Calculations on rhombohedral Zn2TiSnO6 [R3] with DFT (PBEsol) yield a crystallographic density Dx of 6.003 g/cm³, a mean nearest-neighbour (NN) spacing of 1.961 Å, a lattice constant a of 5.199 Å and a ⟨d⟩ from the Zn site to its 6 NNs of 2.141 Å.
Calculations on a nanosheet of MoSe2 (molybdenum diselenide) (+0.5% uniaxial strain along the shortest lattice vector) with DFT (PBEsol) yield a calculated direct band gap of 1.563 eV.
With rVV10, we obtain for cubic strontium titanate [Pm-3m] (pressurized to 4.5 GPa) an average volume per atom of 12.0 Å^3/atom. When SrTiO3 (Pm-3m) at ambient pressure is measured, the volume is 11.91 Å³/atom (diffraction).
With PET-OMAD-S (machine-learned potential), we obtain for Cu3AsP2Cl2 [Fmm2] (remark: without LO-TO splitting) a highest optical phonon frequency at Γ of 358 cm-1.
Calculations on hexagonal-diamond germanium [P6_3/mmc] (biaxially strained by -1% in the (0001) plane) with PET-OMat-S (machine-learned potential) yield an average volume per atom of 23.5 Å^3/atom. As measured, unstrained Ge (Fd-3m) has a volume of 22.64 Å³/atom (298 K, diffraction).
With r2SCAN meta-GGA, we obtain for cubic SrF2 [Fm-3m] (remark: without LO-TO splitting) a highest optical phonon frequency at Γ of 290 cm-1. Experimentally, it has a highest zone-centre phonon of 383 cm⁻¹ (fluorite, 300 K).
Calculations on monoclinic Ni3Ag2CuSn2 [Pm] (biaxially strained by +1.5% in the (010) plane) with DFT (PBEsol) yield a lattice constant a of 5.408 Å, a b-axis lattice constant of 4.230 Å, a c-axis lattice parameter of 5.481 Å, a crystallographic density Dx of 9.786 g/cm³, a mean nearest-neighbour (NN) spacing of 2.575 Å and a minimum distance from Cu to its nearest neighbors of 2.594 Å.
With DFT (PBE), we obtain for monoclinic RhCu2Al6 [C2/m] an average volume per atom of 16.6 Å^3/atom.
Calculations on trigonal Cd6S5Se [P3m1] with DFT (PBEsol) yield a calculated direct band gap of 0.735 eV.
Calculations on orthorhombic Sn4GeSi3 [Pmm2] (biaxially strained by -2.4% in the (010) plane) with r2SCAN meta-GGA yield a longest Sn–X distance (X = first-shell neighbor) of 2.740 Å and an out-of-plane strain normal to (010) of 1.486 %.
Calculations on layered LiTiO2 (-0.8% [1-100] uniaxial strain) with PET-MAD-S 1.6 (machine-learned potential) yield an E_strained − E_unstrained of 0.374 meV atom⁻¹ and a tension-positive uniaxial stress of -1.749 GPa.
With AM05, we obtain for cubic Heusler Mn3Ge [Fm-3m] (remark: doubtful) a density of states N(E) averaged over approximately EF ± 0.2 eV of 0.865 states/eV per atom, a ⟨vF⟩ of 1.817 10⁵ m/s, a spin polarization near the Fermi level of 78.78 % and a max. atomic spin moment ms of 2.354 Bohr magnetons. In experiments on Mn3Ge (hexagonal, P63/mmc), the ordered moment is 2 μB (for Mn, neutron diffraction).
With r²SCAN+rVV10, we obtain for monoclinic FeCo2Te4 [C2/m] (pressurized to 5 GPa) a net magnetic moment μ of 0.34 μ_B/atom.
Calculations on cubic Cu3AsS4 [P-43m] with DFT (PBE) yield a ΔEf of 0.06 eV/atom. As measured, Cu3AsS4 (enargite, Pmn21) has a formation enthalpy of -179 kJ/mol, or -0.2319 eV/atom (298.15 K).
Calculations on Sr3HfMn2O9 [P4mm] (-2.25% biaxial strain in the (001) plane) with r²SCAN+rVV10 yield a net magnetic moment μ of 0.00 μ_B/atom.
With PBE+D3(BJ), we obtain for trigonal WMo2ReS8 [P3m1] (+2% (0001) biaxial strain, out-of-plane dimension fixed) a net magnetic moment μ of 0.05 μ_B/atom.
With HSE06 hybrid DFT, we obtain for cubic NaTl2Bi [Fm-3m] a calculated band-gap energy of 0.00 eV.
Calculations on orthorhombic Pt3Cd3In2 [Pmm2] with PET-OMAD-S (machine-learned potential) yield a lowest zone-center optical phonon frequency (negative if imaginary) of 43.70 cm-1.
With r2SCAN meta-GGA, we obtain for cubic K2AgCoF6 [Fm-3m] (biaxially strained by +1% in the (001) plane) (remark: doubtful: the cells may differ in a second way, such as a distortion that only some of them made, so their differences needn't come from the stated change) a net magnetic moment μ of 0.37 μ_B/atom.
Calculations on rhombohedral Ga3AlO6 [R3] (biaxially strained by +1.6% in the (0001) plane) with HSE06@PBE yield a calculated direct band gap of 4.927 eV. In the lab, Al0.5Ga1.5O3 (alloy, monoclinic beta, C2/m) shows a band gap of 5.15 eV (film, XPS energy loss onset).
Calculations on orthorhombic SiGeC14 [Imm2] (biaxially strained by -1.5% in the (001) plane) with HSE06@PBE yield a calculated band-gap energy of 2.33 eV.
Calculations on monoclinic CuNiTi2F11 [C2/m] with PBE+U yield a net magnetic moment μ of 0.13 μ_B/atom.
Calculations on hexagonal TaTiN2 [P-6] (biaxially strained by +0.75% in the (0001) plane) with MACE-MPA-0 (machine-learned potential) yield an average volume per atom of 10.8 Å^3/atom.
With DFT (PBEsol), we obtain for YScFe4 [F-43m] (-1.5% biaxial strain in the (001) plane) a crystallographic density Dx of 7.057 g/cm³, a mean nearest-neighbour (NN) spacing of 2.566 Å, a minimum distance from Fe to its nearest neighbors of 2.419 Å, a longest Fe–X distance (X = first-shell neighbor) of 2.477 Å and an out-of-plane strain normal to (001) of 1.577 %.
With r2SCAN meta-GGA, we obtain for tetragonal CdZn3O4 [P-4m2] a lattice constant a of 3.295 Å, a c-axis lattice parameter of 9.500 Å, a crystallographic density Dx of 5.999 g/cm³ and a mean nearest-neighbour (NN) spacing of 2.007 Å.
With PET-MAD-S 1.6 (machine-learned potential), we obtain for rhombohedral Cd2TiSnO6 [R3] (biaxially strained by +0.8% in the (0001) plane) an average volume per atom of 12.5 Å^3/atom.
With DFT (PBE), we obtain for GaN (gallium nitride) (+3% (0001) biaxial strain, out-of-plane dimension fixed) (remark: without LO-TO splitting) a highest optical phonon frequency at Γ of 619 cm-1. Experimentally, unstrained GaN (P63mc) has a highest zone-centre phonon of 692 cm⁻¹ (300 K, inelastic x-ray scattering).
With DFT (PBE), we obtain for rhombohedral KO3Br [R3m] (biaxially strained by -1% in the (0001) plane) a calculated band-gap energy of 3.87 eV.
With r2SCAN meta-GGA, we obtain for tetragonal AlNbO4 (aluminum niobate) [I4_1/a] (pressurized to 5 GPa) an average volume per atom of 9.4 Å^3/atom.
Calculations on orthorhombic Mo2RhPt [Pmm2] (biaxially strained by +1.6% in the (100) plane) with RPBE (remark: doubtful) yield a ⟨vF⟩ of 4.080 10⁵ m/s.
With SevenNet-0 (machine-learned potential), we obtain for B2 AlRu [Pm-3m] a ΔEf of -0.69 eV/atom. Experiment gives AlRu (Pm-3m) a formation enthalpy of -120 kJ/mol.
With rVV10, we obtain for WRe3Se5Te3 [P3m1] a net magnetic moment μ of 0.11 μ_B/atom.